Calculated properties

At the rev-vdW-DF2 level, trigonal WSeTe [P-3m1] (P-3m1 order with 14% unlike pairs) shows an energy relative to the P-6m2 order with 0% unlike pairs of -0.361 meV/atom.
According to PBE, hexagonal Sr2Ag2AsSb [P-6m2] (remark: doubtful) has a density of states within about 0.2 eV of the Fermi level of 0.027 states/eV per atom.
According to r²SCAN, rhombohedral InGaZnO4 [R3m] has a volume of 11.6 Å³ per atom.
At the PBEsol level, monoclinic YScTa2O8 [Cm] shows a hole mass (harmonic mean over directions) of 2.703 m_e.
At the MACE-MPA-0 (machine-learned potential) level, CaCu5-type LaCo5 [P6/mmm] (-0.5% uniaxial strain along [1-100]) shows a volume of 14.6 Å³ per atom. Measurements on unstrained LaCo5 (P6/mmm) find a volume of 14.96 Å³/atom (diffraction).
According to PBE+D3(BJ), 1T-NbSe2 [P-3m1] has a density of states within about 0.2 eV of the Fermi level of 0.545 states/eV per atom and a mean Fermi velocity of 5.167 10⁵ m/s.
At the PBE level, orthorhombic CoPtPdZn [Pmm2] (-2% biaxial strain in the (100) plane) shows a magnetic moment of 0.58 μB per atom.
According to r²SCAN, cubic BaTiO3 (-3.6% uniaxial strain along [110], other dimensions held) has an energy relative to the unstrained cell of 19.33 meV/atom and a uniaxial stress, positive in tension of -14.06 GPa.
At the MACE-MPA-0 (machine-learned potential) level, trigonal ordered Mg0.5Zn0.5O [P3m1] (+1.5% uniaxial strain along [11-20]) shows a volume of 12.3 Å³ per atom.
According to PW91, orthorhombic TiSi2O6 [C222] (+3% biaxial strain in the (001) plane) has a volume of 16.3 Å³ per atom.
At the PBE level, tetragonal SnZrTi2O8 [P-4m2] shows a calculated band gap of 2.55 eV.
According to PET-OMAD-S+D3(BJ) (machine-learned potential), InGaAs2 [R3m] (-4.5% biaxial strain in the (0001) plane, other dimensions held) has an energy relative to the unstrained cell of 51.21 meV/atom and a mean in-plane stress, positive in tension of -8.162 GPa.
At the PBEsol level, tetragonal BiSc2InN4 [P4/mmm] shows a volume of 13.0 Å³ per atom.
According to PBE, monoclinic HfWMo2N4 [P2/m] (+1.5% biaxial strain in the (100) plane) has a lattice constant a of 4.942 Å, a lattice constant b of 2.969 Å, a lattice constant c of 5.863 Å, a density of 11.78 g/cm³, a mean distance to the nearest neighbour of 2.208 Å and a shortest distance from N to its first shell of neighbours of 2.182 Å.
At the MACE-MPA-0+D3(BJ) (machine-learned potential) level, LaYS3 [P3m1] (+0.5% uniaxial strain along [11-20]) shows an energy relative to the unstrained cell of 0.048 meV/atom and a uniaxial stress, positive in tension of 0.125 GPa.
According to PBE+D3(BJ), InGaSeTe [R3m] has a shear modulus (Hill average) of 14.38 GPa, a Young's modulus (Hill average) of 36.57 GPa, an elastic constant C11 of 62.51 GPa, an elastic constant C12 of 17.89 GPa, an elastic constant C13 of 13.48 GPa and an elastic constant C33 of 35.47 GPa.